Calculated properties

crystal	symmetry	system	theory	result	experiment
8H-ZnS	P63mc	+3% uniaxial strain along [0001]	r2SCAN	volume 19.9 A^3/atom	unstrained ZnS (8-layer polytype, P63mc): volume = 19.71 Å³/atom (diffraction)
tetragonal YGaAl₂N₄	P-42m	uniaxial strain ∥ [001]: +0.5%	PBEsol	cell parameter a 4.591 Å; c-axis lattice parameter 4.702 Å; volumetric mass density 4.500 g/cm^3; mean nearest-neighbour (NN) spacing 1.971 Å; minimum first-shell coordination distance d_min of Ga 2.001 Å; maximum distance from Ga to its first-shell neighbors 2.001 Å	-
trigonal ordered Ge₀.₃₇₅Si₀.₆₂₅	P3m1	-	r2SCAN	volume 21.0 A^3/atom	-
cubic AlF₃ (aluminum fluoride)	Pm-3m	(001) biaxial strain, ε = -1%	PBEsol	volume 11.5 A^3/atom	unstrained AlF3 (R-3c): volume = 10.92 Å³/atom (diffraction)
CaCdBe6S8	P-42m	-	r2SCAN	average electron effective mass 0.56 m₀	-
CoNiTe2	P-3m1	+1% uniaxial strain along [0001]	PBEsol	lowest optical-branch frequency at the BZ center (negative for an imaginary mode) 97.84 1/cm	-
AlN	P63/mmc	-	LDA	volumetric mass density 4.108 g/cm^3; mean nearest-neighbour (NN) spacing 2.024 Å; cell parameter a 2.817 Å; c-axis lattice parameter 4.822 Å; smallest separation between any aluminum atom and another atom 2.024 Å	AlN (wurtzite, P63mc): density = 3.3 g/cm³ (298 K)
cubic LiCr₂O₄	Fd-3m	with the lattice vectors of LiMo₂O₄	PBEsol	calculated band gap 0.00 eV	-